First-principles data

We ran r²SCAN on Pb9Nb8S16F18 (space group P-3) (remark: the magnetic order is undecided) and found that its net moment is 0.1 μB per atom. When RbSc4As2Te3 (space group P-6m2) is calculated with r²SCAN, the net moment is 0.0 μB per atom. We ran r²SCAN on KTi6C4O4 (space group P21/m) and found that its surface energy of the lowest termination of the easiest face is 0.45 J/m². We ran r²SCAN+rVV10 on Y3BiO6 (space group R-3) and found that its elongation of the equilibrium shape is 1.07, its flatness of the equilibrium shape is 1, its share of the equilibrium shape on its main form of face is 23 %, its mean surface energy of the equilibrium shape is 1.13 J/m², its formation energy of a 5 nm particle is -3.059 eV per atom and its sphericity of the equilibrium shape is 0.96. When strontium mononitride (SrN) (space group C2/m) is calculated with r²SCAN+rVV10, the shear modulus is 29 GPa and the Young's modulus is 72 GPa. When LiMn2Si2Te6 (space group R3) is calculated with r²SCAN, the bulk modulus is 34 GPa. When ilmenite-type silver metaantimonate is calculated with r²SCAN, the calculated band gap is 0.6 eV. Measurements on it find an optical gap of 2.5 eV (at room temperature, by spectroscopic ellipsometry, on a pressed pellet). We ran HSE on iron diselenide (FeSe2) (space group P21/c) and found that its calculated least direct gap is 1.89 eV. We ran r²SCAN on zinc diphosphide (ZnP2) (space group Pna21) and found that its bulk modulus is 77 GPa. Experimentally, ZnP2 (P41212) has a bulk modulus of 63.6 GPa (single crystal, ultrasonic velocities). When Sc4P3 (space group I4/mmm) is calculated with r²SCAN, the volume is 21 Å³ per atom. When CaLaMgTaO6 (space group Pc) is calculated with HSE, the calculated least direct gap is 5.97 eV, the calculated band gap with spin-orbit coupling is 5.89 eV, the density is 6.47 g/cm³ and the energy above competing phases is -16 meV/atom. We ran r²SCAN on CsCl-type RuGa and found that its density is 10.52 g/cm³, its energy above competing phases is 5 meV/atom, its cohesive energy is 4.89 eV/atom and its states at Fermi level is 0.88 per eV per atom. When AcNi2As2(101) (space group I4/mmm) (spin-unpolarized) is calculated with r²SCAN, the surface energy is 0.9 J/m². When Sc2RuAl3 (space group P63/mmc) is calculated with r²SCAN, the calculated band gap is 0.0 eV. When neodymium orthotantalate (NdTaO4) (space group P2) is calculated with r²SCAN (remark: 4f moments left out), the net moment is 0.0 μB per atom. We ran r²SCAN+D3 on osmium(III) bromide (OsBr3) (space group P63/mcm) and found that its shear modulus is 10 GPa and its Young's modulus is 26 GPa. We ran r²SCAN+rVV10 on Li3BiZn2O6 (space group Fddd) and found that its density is 6.36 g/cm³, its energy above competing phases is 12 meV/atom and its cohesive energy is 4.01 eV/atom. When Y3AgSiSe7 (space group P63) is calculated with r²SCAN+rVV10, without spin-orbit coupling, over all directions, the mean electron mass is 0.92 electron masses. When RbW2O6(210) (space group Fd-3m) is calculated with r²SCAN, the surface energy is 0.6 J/m². When CuAl3PN5(105) (space group P-421m) is calculated with r²SCAN, the surface energy is 2.5 J/m². We ran r²SCAN on BaRhPdGe2 (space group F222) and found that its net moment is 0.0 μB per atom. When LiBe2BS4 (space group Pmn21) is calculated with HSE, the volume is 15 Å³ per atom. We ran r²SCAN+rVV10 on Ba3ThS7 (space group Imm2) and found that its energy of formation is -2.0 eV per atom. When the (100) surface of Cs4NiPtAs4 (space group C2/m) (slab: large) is calculated with the study of adsorption in HSE06 (starting from r²SCAN's structures), the adsorption energy of CO by HSE06 is -0.49 eV.